DFT results

PBEsol predicts that monoclinic Hf3N4Nb (space group C2/c) has a cell volume per atom of 11.1 Å^3/atom.
SevenNet-0 (machine-learned potential) gives orthorhombic CaCu3PdZn2 (space group Fmm2) (+0.8% isotropic strain within the (001) plane) a cell volume per atom of 15.8 Å^3/atom.
r2SCAN+rVV10 predicts that cubic SiH4 (monosilane) (space group I-43m) has a cell volume per atom of 12.8 Å^3/atom.
PET-OMat-S (machine-learned potential) predicts that LiCa2AgCl6 (space group R3) has a cell volume per atom of 25.2 Å^3/atom.
r2SCAN gives tetragonal Al10Cu2MoW3 (space group P4/mmm) (+1% isotropic strain within the (001) plane) a cell volume per atom of 14.7 Å^3/atom.
r2SCAN gives tetragonal Ge4NbRu5 (space group P4/mmm) a cell volume per atom of 14.0 Å^3/atom.
PBEsol predicts that rhombohedral MgPb2S5Sn2 (space group R-3m) has a cell volume per atom of 23.3 Å^3/atom.
r2SCAN predicts that rhombohedral CuF6InLi2 (space group R3) has a cell volume per atom of 11.1 Å^3/atom.
rev-vdW-DF2 predicts that α-mercuric sulfide (external pressure of 1 GPa) has a cell volume per atom of 23.3 Å^3/atom. When HgS (P3221) at ambient pressure is measured, the volume is 23.55 Å³/atom (diffraction).
r2SCAN-L gives cubic Cr2Ti (space group Fd-3m) (external pressure of 12 GPa) a cell volume per atom of 12.5 Å^3/atom. In the lab, Cr2Ti (P63/mmc) at ambient pressure shows a volume of 14.05 Å³/atom (diffraction).
GFN1-xTB (tight binding) gives rhombohedral CGe3Sn6 (space group R3m) a cell volume per atom of 25.9 Å^3/atom.
HSE06 gives monoclinic AlK3P2 (space group C2/c) a cell volume per atom of 37.6 Å^3/atom. As measured, AlK3P2 (P-1) has a volume of 29.67 Å³/atom (diffraction).
PBEsol predicts that orthorhombic AsB7N3P3 (space group Imm2) (+0.8% uniaxial strain parallel to [001]) has a cell volume per atom of 9.3 Å^3/atom.
r2SCAN predicts that cubic CdPd7 (space group Fm-3m) has a cell volume per atom of 15.4 Å^3/atom.
r2SCAN gives monoclinic Al2CLa2Mo2 (space group C2/m) a cell volume per atom of 20.8 Å^3/atom.
HSE06 gives Ru3Ga2B2 (space group Cmmm) (+2.4% uniaxial strain along [001]) a cell volume per atom of 11.3 Å^3/atom.
PBEsol predicts that ZnBiAlSeTe3 (space group P1) has a cell volume per atom of 30.3 Å^3/atom.
r2SCAN predicts that hexagonal RuSiZr (space group P-62m) has a cell volume per atom of 15.9 Å^3/atom. Measurements on it find a volume of 15.78 Å³/atom (diffraction).
PBEsol gives BeCdZnSe3 (space group Imm2) a cell volume per atom of 22.2 Å^3/atom.
r2SCAN+SOC gives cubic LaZn5 (space group F-43m) a cell volume per atom of 18.4 Å^3/atom. In experiments on LaZn5 (P6/mmm), the volume is 18.36 Å³/atom (296 K, diffraction).
rVV10 gives tetragonal C8H32N4O16P4 (space group I-4) (external pressure of 2 GPa) a cell volume per atom of 8.2 Å^3/atom.
MACE-MPA-0 (machine-learned potential) predicts that orthorhombic CoHfSi (space group Pnma) (+1% isotropic strain within the (010) plane) has a cell volume per atom of 14.7 Å^3/atom.
WC predicts that TaMn2Ga (space group P4/mmm) has a cell volume per atom of 13.2 Å^3/atom.
PBEsol gives monoclinic BrHOSr (space group C2/m) a cell volume per atom of 20.2 Å^3/atom.
r2SCAN predicts that ScAg5 (space group C2/m) (+1% biaxial strain in the (010) plane) has a cell volume per atom of 18.0 Å^3/atom.
HSE06 predicts that Y3Au4As4 (space group Immm) has a cell volume per atom of 21.4 Å^3/atom.
rVV10 gives Zr5SSe9 (space group P3m1) a cell volume per atom of 25.7 Å^3/atom.
OFR2 gives cubic NpTe (neptunium monotelluride) (space group Fm-3m) a cell volume per atom of 29.3 Å^3/atom.
PET-MAD-S 1.6 (machine-learned potential) predicts that cubic Laves phase Ni2Sc (external pressure of 10 GPa) has a cell volume per atom of 12.6 Å^3/atom. Experimentally, Ni2Sc (Fd-3m) at ambient pressure has a volume of 13.72 Å³/atom (diffraction).
r2SCAN gives TiIrSi (space group P-62m) a cell volume per atom of 14.5 Å^3/atom.
r2SCAN predicts that tetragonal Ag2AlBaMg (space group I-4m2) (+0.5% uniaxial strain parallel to [110]) has a cell volume per atom of 25.0 Å^3/atom.
HSE06 gives monoclinic BiO2 (bismuth tetroxide) (space group C2/c) (-1.5% isotropic strain within the (100) plane) a cell volume per atom of 14.1 Å^3/atom. In experiments on unstrained BiO2 (C2/c), the volume is 13.98 Å³/atom (diffraction).